Calculated properties

AlGaP2 (space group P-4m2), +3.6% (110) biaxial strain | PBEsol on HSE06 bands + spin-orbit coupling | electron mobility averaged over all directions at 300 K 358.7 cm² V⁻¹ s⁻¹ | average electron mobility in the strained plane at 300 K 461.7 cm² V⁻¹ s⁻¹ | isotropically averaged hole mobility (T = 300 K) 444.2 cm² V⁻¹ s⁻¹ | ⟨μh⟩ in the strained plane (300 K) 357.2 cm² V⁻¹ s⁻¹ | μp normal to the strained plane at 300 K 618.2 cm² V⁻¹ s⁻¹
AlGa2N3 (space group I-4m2), +1% (001) biaxial strain | PBEsol on HSE06 bands + spin-orbit coupling | electron mobility averaged over all directions at 300 K 1264 cm² V⁻¹ s⁻¹ | average electron mobility in the strained plane at 300 K 1261 cm² V⁻¹ s⁻¹ | electron drift mobility at 300 K, perpendicular to the strain plane 1271 cm² V⁻¹ s⁻¹ | isotropically averaged hole mobility (T = 300 K) 52.23 cm² V⁻¹ s⁻¹ | ⟨μh⟩ in the strained plane (300 K) 51.96 cm² V⁻¹ s⁻¹ | μp normal to the strained plane at 300 K 52.77 cm² V⁻¹ s⁻¹
cubic BAs (space group F-43m) | PBEsol on HSE06 bands + spin-orbit coupling | electron mobility averaged over all directions at 300 K 1343 cm² V⁻¹ s⁻¹ | μe along the stress axis at 300 K 1343 cm² V⁻¹ s⁻¹ | electron mobility μe at 300 K averaged over directions normal to the stress axis 1343 cm² V⁻¹ s⁻¹ | isotropically averaged hole mobility (T = 300 K) 2149 cm² V⁻¹ s⁻¹ | hole mobility along the stress direction at 300 K 2149 cm² V⁻¹ s⁻¹ | 300 K mobility of holes averaged over directions perpendicular to the stress 2149 cm² V⁻¹ s⁻¹
wurtzite zinc sulphide (space group P63mc), +1% (0001) biaxial strain | PBEsol on HSE06 bands + spin-orbit coupling | electron mobility averaged over all directions at 300 K 440.1 cm² V⁻¹ s⁻¹ | average electron mobility in the strained plane at 300 K 438.6 cm² V⁻¹ s⁻¹ | electron drift mobility at 300 K, perpendicular to the strain plane 443.2 cm² V⁻¹ s⁻¹ | isotropically averaged hole mobility (T = 300 K) 38.48 cm² V⁻¹ s⁻¹ | ⟨μh⟩ in the strained plane (300 K) 38.67 cm² V⁻¹ s⁻¹ | μp normal to the strained plane at 300 K 38.08 cm² V⁻¹ s⁻¹ [measured: ZnS (phase not stated): electron mobility 140 cm²/(V s) (300 K, undoped); unstrained ZnS (cubic, F-43m): hole mobility 0.001 m²/(V s) (298 K)]
wurtzite zinc(II) oxide (space group P63mc), +1% (0001) biaxial strain | PBEsol on HSE06 bands + spin-orbit coupling | electron mobility averaged over all directions at 300 K 297.8 cm² V⁻¹ s⁻¹ | average electron mobility in the strained plane at 300 K 326.9 cm² V⁻¹ s⁻¹ | electron drift mobility at 300 K, perpendicular to the strain plane 239.4 cm² V⁻¹ s⁻¹ [measured: unstrained ZnO (adamantine, P63mc): electron mobility 200 cm²/(V s) (300 K, Hall mobility)]
wurtzite silicon carbide, +4.5% (10-10) biaxial strain | PBEsol on HSE06 bands + spin-orbit coupling | electron mobility averaged over all directions at 300 K 644.0 cm² V⁻¹ s⁻¹ | average electron mobility in the strained plane at 300 K 814.8 cm² V⁻¹ s⁻¹ | electron drift mobility at 300 K, perpendicular to the strain plane 302.4 cm² V⁻¹ s⁻¹ | isotropically averaged hole mobility (T = 300 K) 438.0 cm² V⁻¹ s⁻¹ | ⟨μh⟩ in the strained plane (300 K) 219.5 cm² V⁻¹ s⁻¹ | μp normal to the strained plane at 300 K 875.2 cm² V⁻¹ s⁻¹ [measured: unstrained SiC (6H, P63mc): hole mobility 40 cm²/(V s) (300 K, drift mobility); unstrained SiC (hexagonal, P63mc): electron mobility 0.04 m²/(V s)]
zinc-blende aluminum antimonide, -1.5% (110) biaxial strain | PBEsol on HSE06 bands + spin-orbit coupling | electron mobility averaged over all directions at 300 K 280.3 cm² V⁻¹ s⁻¹ | average electron mobility in the strained plane at 300 K 111.4 cm² V⁻¹ s⁻¹ | electron drift mobility at 300 K, perpendicular to the strain plane 618.2 cm² V⁻¹ s⁻¹ | isotropically averaged hole mobility (T = 300 K) 987.8 cm² V⁻¹ s⁻¹ | ⟨μh⟩ in the strained plane (300 K) 1281 cm² V⁻¹ s⁻¹ | μp normal to the strained plane at 300 K 401.6 cm² V⁻¹ s⁻¹ [measured: unstrained AlSb (cubic, F-43m): electron mobility 200 cm²/(V s) (300 K), hole mobility 420 cm²/(V s) (300 K)]
ZnTe (space group F-43m), at 4 GPa | PBEsol on HSE06 bands + spin-orbit coupling | electron mobility averaged over all directions at 300 K 1575 cm² V⁻¹ s⁻¹ | isotropically averaged hole mobility (T = 300 K) 230.5 cm² V⁻¹ s⁻¹ [measured: ZnTe (F-43m): hole mobility 0.01 m²/(V s), or 100 cm²/(V s) (300 K, p-type); ZnTe (F-43m) at ambient pressure: electron mobility 0.033 m²/(V s) (298 K)]
ZB indium(III) phosphide | PBEsol on HSE06 bands + spin-orbit coupling | electron mobility averaged over all directions at 300 K 3700 cm² V⁻¹ s⁻¹ | average electron mobility in the strained plane at 300 K 3700 cm² V⁻¹ s⁻¹ | electron drift mobility at 300 K, perpendicular to the strain plane 3700 cm² V⁻¹ s⁻¹ | isotropically averaged hole mobility (T = 300 K) 167.0 cm² V⁻¹ s⁻¹ | ⟨μh⟩ in the strained plane (300 K) 167.0 cm² V⁻¹ s⁻¹ | μp normal to the strained plane at 300 K 167.0 cm² V⁻¹ s⁻¹ [measured: electron mobility 5400 cm²/(V s) (300 K, handbook's upper value for pure samples), hole mobility 150 cm²/(V s) (low-field)]
LiC (space group Immm), -0.8% (001) biaxial strain | PBEsol on HSE06 bands + spin-orbit coupling | electron mobility averaged over all directions at 300 K 93.72 cm² V⁻¹ s⁻¹ | average electron mobility in the strained plane at 300 K 85.84 cm² V⁻¹ s⁻¹ | electron drift mobility at 300 K, perpendicular to the strain plane 109.5 cm² V⁻¹ s⁻¹
rutile germania (space group P42/mnm), under 6 GPa pressure | PBEsol on HSE06 bands + spin-orbit coupling | electron mobility averaged over all directions at 300 K 392.7 cm² V⁻¹ s⁻¹ | mobility of electrons within the basal plane at T = 300 K 342.6 cm² V⁻¹ s⁻¹ | electron mobility μe in the c direction at 300 K 492.8 cm² V⁻¹ s⁻¹
antiperovskite Sr3NSb | PBEsol on HSE06 bands + spin-orbit coupling | electron mobility averaged over all directions at 300 K 142.4 cm² V⁻¹ s⁻¹ | average electron mobility in the strained plane at 300 K 142.4 cm² V⁻¹ s⁻¹ | electron drift mobility at 300 K, perpendicular to the strain plane 142.4 cm² V⁻¹ s⁻¹ | isotropically averaged hole mobility (T = 300 K) 148.0 cm² V⁻¹ s⁻¹ | ⟨μh⟩ in the strained plane (300 K) 148.0 cm² V⁻¹ s⁻¹ | μp normal to the strained plane at 300 K 148.0 cm² V⁻¹ s⁻¹
InGaP2 (space group P3m1) | PBEsol on HSE06 bands + spin-orbit coupling | electron mobility averaged over all directions at 300 K 1903 cm² V⁻¹ s⁻¹ | mobility of electrons within the basal plane at T = 300 K 2105 cm² V⁻¹ s⁻¹ | electron mobility μe in the c direction at 300 K 1498 cm² V⁻¹ s⁻¹ | isotropically averaged hole mobility (T = 300 K) 170.7 cm² V⁻¹ s⁻¹ | hole mobility along the c axis at 300 K 109.9 cm² V⁻¹ s⁻¹ [measured: Ga0.5In0.5P (alloy, F-43m): electron mobility 3000 cm²/(V s) (2e+15 carriers per cm³, 300 K, undoped, n-type), hole mobility 40 cm²/(V s) (1e+18 carriers per cm³, 300 K, p-type, Zn-doped)]
GaInN2 (space group R3m) | PBEsol on HSE06 bands + spin-orbit coupling | electron mobility averaged over all directions at 300 K 2593 cm² V⁻¹ s⁻¹ | mobility of electrons within the basal plane at T = 300 K 2497 cm² V⁻¹ s⁻¹ | electron mobility μe in the c direction at 300 K 2785 cm² V⁻¹ s⁻¹ | μe along the stress axis at 300 K 2785 cm² V⁻¹ s⁻¹ | electron mobility μe at 300 K averaged over directions normal to the stress axis 2497 cm² V⁻¹ s⁻¹ | isotropically averaged hole mobility (T = 300 K) 86.45 cm² V⁻¹ s⁻¹
zinc-blende cadmium telluride (space group F-43m), +1.5% axial strain in the [001] direction | PBEsol on HSE06 bands + spin-orbit coupling | electron mobility averaged over all directions at 300 K 1292 cm² V⁻¹ s⁻¹ | μe along the stress axis at 300 K 1285 cm² V⁻¹ s⁻¹ | electron mobility μe at 300 K averaged over directions normal to the stress axis 1296 cm² V⁻¹ s⁻¹ | isotropically averaged hole mobility (T = 300 K) 107.8 cm² V⁻¹ s⁻¹ | hole mobility along the stress direction at 300 K 95.49 cm² V⁻¹ s⁻¹ | 300 K mobility of holes averaged over directions perpendicular to the stress 114.0 cm² V⁻¹ s⁻¹ [measured: unstrained CdTe (F-43m): electron mobility 1000 cm²/(V s) (298 K), hole mobility 100 cm²/(V s) (295 K)]
Zn2SSe (space group P-4m2), -1% (001) biaxial strain | PBEsol on HSE06 bands + spin-orbit coupling | electron mobility averaged over all directions at 300 K 560.8 cm² V⁻¹ s⁻¹ | average electron mobility in the strained plane at 300 K 560.6 cm² V⁻¹ s⁻¹ | electron drift mobility at 300 K, perpendicular to the strain plane 561.2 cm² V⁻¹ s⁻¹ | isotropically averaged hole mobility (T = 300 K) 84.65 cm² V⁻¹ s⁻¹ | ⟨μh⟩ in the strained plane (300 K) 95.20 cm² V⁻¹ s⁻¹ | μp normal to the strained plane at 300 K 63.54 cm² V⁻¹ s⁻¹